Simulation summary

crystal; symmetry; system; method; result; measured
SrMgAlNbO6; #216; -; PBEsol; "highest zone-centre vibration of the computed cell 886.3 cm⁻¹; median energy of the optical transitions 7.766 eV"; -
chalcopyrite zinc germanium dinitride; -; -0.5% isotropic strain within the (001) plane; PBEsol; computed band gap 1.64 eV; unstrained ZnGeN2 (Pna21): band gap 3.4 eV (direct)
LaLu3N2Se2F2; #8; -; PBEsol; volume 18.5 Å³/atom; -
RbNa2CuO2; #107; -; PBEsol; "elastic constant C33 35.37 GPa; elastic constant C44 0.77 GPa; Poisson's ratio (Hill average) 0.411"; -
TaNbW4Mo2; #115; -; r2SCAN; volume 16.2 Å³/atom; -
trigonal elemental selenium; -; +2% uniaxial deformation along [0001]; HSE06+D3(BJ); computed smallest direct gap 1.387 eV; unstrained Se (P3221): smallest direct gap 1.95 eV (at an unstated temperature)
InGaBAs3; #44; -; HSE06; computed smallest direct gap 0.771 eV; -
Cs3FI2; P-3m1; -; PBEsol; "hole mass (harmonic mean over directions) 1.328 m_e; shear modulus (Hill average) 3.86 GPa; Young's modulus (Hill average) 10.52 GPa; elastic constant C11 14.31 GPa; elastic constant C12 11.35 GPa"; -
Zr4In2BN; #164; -; r²SCAN+rVV10; density of states within about 0.2 eV of the Fermi level 0.380 states/eV per atom; -
cubic Laves phase HfNi2; -; -; HSE12s; volume 13.5 Å³/atom; volume 13.72 Å³/atom (diffraction)
NiGa2Se4; #111; -; r2SCAN; formation energy -0.54 eV/atom; -
Ru2PdPtO8; #71; -; SevenNet-0 (machine-learned potential); elastic Debye temperature 390.7 K; -